Calculated properties

- hexagonal diamond silicon: r2SCANh calculated minimum direct band gap 1.830 eV [expt.: Si (diamond, Fd-3m): smallest direct gap 3.4 eV (approximate)]
- ordered HgBr$_{0.5}$I$_{0.5}$ (space group #107), under biaxial strain of +3% in the (110) plane, other dimensions fixed: DFT (LDA) direction-averaged hole mass m$_h$ (harmonic mean) 0.516 m0, strain-induced change in total energy 14.71 meV/atom, average of the two in-plane principal stresses (tension taken as positive) 2.324 GPa
- YPaO$_4$ (space group #141), +3% (001) biaxial strain: DFT-PBEsol direction-averaged hole mass m$_h$ (harmonic mean) 1.094 m0, strain-induced change in total energy 29.73 meV/atom, average of the two in-plane principal stresses (tension taken as positive) 12.07 GPa
- GeSiN$_2$O (space group #4), +1% (100) biaxial strain: DFT-PBE a-axis length 5.389 Å, lattice parameter b 5.077 Å, cell length c 5.483 Å, mass density 3.593 g/cm³, average nearest-neighbour interatomic distance 1.710 Å, shortest O–X distance (X in the first shell) 1.642 Å
- MgCu2Zn2O5 (space group R3m): DFT-PBE mass density 4.977 g/cm³, average nearest-neighbour interatomic distance 1.972 Å, a-axis length 3.248 Å, cell length c 39.69 Å, average distance from the Cu site to its 4 nearest neighbors 1.988 Å
- NbSSe, 2D form: DFT (LDA) electronic density of states near the Fermi level (within about 0.2 eV) 0.887 states/eV per atom
- ZrTi$_2$SnS$_8$, 2D form, in-plane ε$_{xx}$ = ε$_{yy}$ = +1%: PBEsol+SOC E$_{vac}$ − E$_{CBM}$ 5.9 eV
- NbP (niobium phosphide) (space group #187), keeping the WP lattice: PET-OMAD-S (machine-learned potential) (remark: without LO-TO splitting) highest optical phonon frequency at Γ 445 cm-1 [expt.: unstrained NbP (I41md): highest zone-centre phonon 391 cm⁻¹ (single crystal, Raman at room temperature)]